Crystal & Space group & Theory & Remark & Result & expt. \\
\hline
Ga7Te10 & R32 & PBEsol & - & cell parameter a 14.28 angstrom; unit cell dimension c 17.77 angstrom & a = 14.323, c = 17.855 Å (diffraction) \\
In2AlN2P & C2 & HSE06 & - & calculated E_gap 0.00 eV & - \\
Cs2AcYTe4 & Imm2 & r2SCAN & doubtful & CBM effective mass 0.51 m₀ & - \\
Li2HgSiSe4 & I-42m & LDA & - & hole effective mass (harmonic mean over directions) 1.394 m₀ & - \\